bcc Fe (Im-3m) was studied in r2SCAN, where its theoretical bandgap energy equals 0.00 eV. When Fe (Im-3m) is measured, the band gap is 0 eV (a metal, no gap).
W2MoSe2S4 (P3m1) was studied in r2SCAN+rVV10, where its theoretical bandgap energy equals 1.08 eV.